DFT-PBEsol gives tetragonal AgH8Li3N4 (I-4) ((001)-plane biaxial strain: +1.5%) a lattice parameter along the a axis of 4.949 Å, a cell length c of 11.00 Å, a density ρ of 2.377 g cm⁻³, a ⟨dNN⟩ of 1.312 Å, a shortest bond length from Ag to its first coordination sphere of 2.399 Å and a longest Ag bond length in the first coordination shell of 2.729 Å.

DFT-PBE gives W2MoCo20C6 (Fm-3m) a lattice parameter along the a axis of 10.38 Å.

DFT-PBEsol gives tetragonal Cu4S4Ti (I-42m) a lattice parameter along the a axis of 5.356 Å, a cell length c of 10.47 Å, a density ρ of 4.757 g cm⁻³, a ⟨dNN⟩ of 2.285 Å, a shortest bond length from S to its first coordination sphere of 2.278 Å and a longest S bond length in the first coordination shell of 2.318 Å.

rev-vdW-DF2 predicts that monoclinic Ge3SSe3Sn (Pm) (pressurized to 4 GPa) has a lattice parameter along the a axis of 4.190 Å, a length of lattice vector b of 3.852 Å, a cell length c of 10.72 Å, a density ρ of 5.810 g cm⁻³, a ⟨dNN⟩ of 2.540 Å and a shortest bond length from Ge to its first coordination sphere of 2.386 Å.

DFT (r2SCAN) gives tetragonal HfN3NbZr (I4mm) ((110)-plane biaxial strain: +1%) a lattice parameter along the a axis of 3.189 Å, a cell length c of 13.77 Å, a density ρ of 9.597 g cm⁻³, a ⟨dNN⟩ of 2.211 Å, a shortest bond length from Nb to its first coordination sphere of 2.246 Å and a longest Nb bond length in the first coordination shell of 2.375 Å.

DFT-PBE predicts that tetragonal zircon BiO4V ((001)-plane biaxial strain: +1.2%) has a lattice parameter along the a axis of 7.483 Å, a cell length c of 6.430 Å, a density ρ of 5.976 g cm⁻³, a ⟨dNN⟩ of 1.852 Å, a shortest bond length from Bi to its first coordination sphere of 2.454 Å and a longest Bi bond length in the first coordination shell of 2.508 Å. When unstrained BiO4V (I41/amd) is measured, a = 7.3, c = 6.457 Å (powder). When unstrained BiO4V (dreyerite, I41/amd) is measured, the density is 6.25 g/cm³ (X-ray).

DFT-PBEsol predicts that tetragonal Ba3Mo2O7 (I4/mmm) ((110)-plane biaxial strain: -2%) has a lattice parameter along the a axis of 4.014 Å, a cell length c of 20.82 Å, a density ρ of 7.092 g cm⁻³, a ⟨dNN⟩ of 2.158 Å, a shortest bond length from Mo to its first coordination sphere of 1.961 Å and a longest Mo bond length in the first coordination shell of 2.012 Å.

DFT-PBEsol gives HfZrO4 (P-4m2) (+1% biaxial strain in the (001) plane) a lattice parameter along the a axis of 3.605 Å, a cell length c of 5.134 Å, a density ρ of 8.306 g cm⁻³, a ⟨dNN⟩ of 2.077 Å, a shortest bond length from Zr to its first coordination sphere of 2.082 Å and a longest Zr bond length in the first coordination shell of 2.082 Å.

DFT (r2SCAN) gives anti-ThCr2Si2-type BiLa2O2 a lattice parameter along the a axis of 4.074 Å, a cell length c of 14.22 Å, a density ρ of 7.299 g cm⁻³ and a ⟨dNN⟩ of 2.639 Å. Measurements on it find a = 4.084 Å (powder).

DFT-PBEsol gives ScRh3Co3P4 (Pm) (-2.4% uniaxial strain along [010]) a lattice parameter along the a axis of 6.714 Å, a length of lattice vector b of 3.464 Å, a cell length c of 6.704 Å, a density ρ of 8.023 g cm⁻³, a ⟨dNN⟩ of 2.279 Å and a shortest bond length from Co to its first coordination sphere of 2.180 Å.

DFT-PBEsol gives rhombohedral Al4C5Hf2 (R-3m) a lattice parameter along the a axis of 3.311 Å, a cell length c of 40.68 Å, a density ρ of 6.773 g cm⁻³ and a ⟨dNN⟩ of 2.076 Å.

DFT-PBE gives tetragonal CNNb2 (P4/nmm) (uniaxially strained by +4.5% along [001]) a lattice parameter along the a axis of 3.121 Å, a cell length c of 9.354 Å, a density ρ of 7.724 g cm⁻³, a ⟨dNN⟩ of 2.209 Å, a shortest bond length from N to its first coordination sphere of 2.212 Å and a longest N bond length in the first coordination shell of 2.483 Å.

PBE+U predicts that hexagonal F9K2Mn3Rb (P63/mmc) has a lattice parameter along the a axis of 6.110 Å and a cell length c of 15.11 Å.

DFT-PBE gives SnSi7 (Pmm2) a lattice parameter along the a axis of 3.962 Å, a length of lattice vector b of 7.935 Å, a cell length c of 5.617 Å, a density ρ of 2.965 g cm⁻³ and a ⟨dNN⟩ of 2.395 Å.

DFT-PBE gives tetragonal MgO4SrV (I4mm) (pressurized to 10 GPa) a lattice parameter along the a axis of 3.685 Å, a cell length c of 11.80 Å, a density ρ of 4.702 g cm⁻³, a ⟨dNN⟩ of 1.945 Å, a shortest bond length from O to its first coordination sphere of 1.841 Å and a longest O bond length in the first coordination shell of 1.999 Å.

DFT (r2SCAN) predicts that monoclinic ordered In0.75Ga0.25N (Pm) has a lattice parameter along the a axis of 5.597 Å, a length of lattice vector b of 3.452 Å, a cell length c of 6.010 Å, a density ρ of 6.725 g cm⁻³, a ⟨dNN⟩ of 2.055 Å and a lattice angle β of the conventional cell of 90.09 degrees.

DFT-PBEsol gives monoclinic ordered Hf0.5Ti0.5Si (P21/m) ((001)-plane biaxial strain: -0.8%) a lattice parameter along the a axis of 5.057 Å, a length of lattice vector b of 3.655 Å, a cell length c of 6.721 Å, a density ρ of 7.553 g cm⁻³, a ⟨dNN⟩ of 2.503 Å and a shortest bond length from Ti to its first coordination sphere of 2.571 Å.

DFT (r2SCAN) predicts that MgAgAs-type AuLuSn has a lattice parameter along the a axis of 6.610 Å, a density ρ of 11.29 g cm⁻³ and a ⟨dNN⟩ of 2.862 Å. Experiment gives AuLuSn (F-43m) a = 6.565 Å (MgAgAs type).

DFT-PBEsol gives monoclinic GeO8Si2Sn (C2) (uniaxially strained by +1.2% along [010]) a lattice parameter along the a axis of 7.121 Å, a length of lattice vector b of 7.206 Å, a cell length c of 7.240 Å, a density ρ of 3.357 g cm⁻³, a ⟨dNN⟩ of 1.666 Å and a shortest bond length from O to its first coordination sphere of 1.629 Å.

DFT-PBEsol predicts that tetragonal HfO9Sr3Ti2 (P4/mmm) (pressurized to 2.5 GPa) has a lattice parameter along the a axis of 3.963 Å, a cell length c of 11.79 Å, a density ρ of 6.107 g cm⁻³, a ⟨dNN⟩ of 2.111 Å, a shortest bond length from O to its first coordination sphere of 1.908 Å and a longest O bond length in the first coordination shell of 2.066 Å.

DFT-PBEsol gives trigonal MoN4TaW2 (P3m1) a lattice parameter along the a axis of 2.968 Å, a cell length c of 12.49 Å, a density ρ of 12.21 g cm⁻³, a ⟨dNN⟩ of 1.973 Å, a shortest bond length from W to its first coordination sphere of 1.955 Å and a longest W bond length in the first coordination shell of 2.083 Å.

DFT-PBE predicts that trigonal AlGa2N4Sc (P3m1) ((0001)-plane biaxial strain: +3.6%) has a lattice parameter along the a axis of 3.384 Å, a cell length c of 10.29 Å, a density ρ of 4.354 g cm⁻³, a ⟨dNN⟩ of 1.981 Å, a shortest bond length from N to its first coordination sphere of 1.887 Å and a longest N bond length in the first coordination shell of 2.153 Å.

DFT-PBE gives trigonal ordered Ge0.625Si0.375 (P3m1) ((0001)-plane biaxial strain: +1%) a lattice parameter along the a axis of 4.018 Å, a cell length c of 13.01 Å, a density ρ of 4.084 g cm⁻³, a ⟨dNN⟩ of 2.433 Å, a shortest bond length from Si to its first coordination sphere of 2.417 Å and a longest Si bond length in the first coordination shell of 2.451 Å.

PBE+U predicts that NaCoPbO4 (Cmcm) has a lattice parameter along the a axis of 6.012 Å, a length of lattice vector b of 9.071 Å and a cell length c of 7.196 Å.